Formula & Space group & Case & Theory & Result & experiment \\
\hline
Rh2GeS5 & Pnnm & - & r2SCAN+rVV10 & heat of formation -0.39 eV atom⁻¹ & - \\
magnesium antimonate (MgSb$_2$O$_6$) & No. 60 & - & r2SCAN+rVV10 & heat of formation -2.00 eV atom⁻¹ & MgSb2O6 (bystromite (tetragonal), P42/mnm): formation enthalpy -1743 kJ/mol (powder, 298.15 K, high-temperature oxide melt solution calorimetry) \\
BiAlO$_3$ & No. 62 & - & hybrid DFT (HSE06) & calculated minimum vertical gap between the valence and conduction bands 3.69 eV & - \\
YCr2Si2 & I4/mmm & j: 0.8, double counting: fixed, bands: r2scan, kelvin: 600 & r2SCAN+DMFT at 600 K with J = 0.8 eV and a fixed double counting & relative DMFT spectral weight of the magnetic ions at the poorer gap edge (taken as 0 for no gap or a gap set by a wide band) 0.00 % & - \\
CaMgCu2As2 & P-3m1 & - & DFT (r2SCAN) & volume 18.0 Å³/atom & - \\
La$_2$HfO$_4$ & No. 156 & - & DFT (r2SCAN) & volume 17.5 Å³/atom & - \\
Cd$_4$NiO$_5$ & No. 166 & start: HSE06 & DFT (HSE06) & energy gap E$_g$ of the HSE06 starting point for one-shot GW 1.09 eV & - \\
Cr$_3$SbO$_6$ & No. 148 & - & r2SCAN+U+rVV10 & heat of formation -2.14 eV atom⁻¹ & - \\
Ba$_3$Zn$_3$Bi$_4$ & No. 166 & - & DFT (r2SCAN) & heat of formation -0.54 eV atom⁻¹ & - \\
Bi2Mg8Te5 & I-4m2 & - & r2SCAN+rVV10 & volume 32.5 Å³/atom & - \\
K$_2$TiTe$_3$ & No. 36 & - & r2SCANh & heat of formation -1.12 eV atom⁻¹ & - \\
AgInSn2SiN4 & P21/c & - & r2SCAN+rVV10 & net magnetic moment μ 0.00 Bohr magnetons per atom & - \\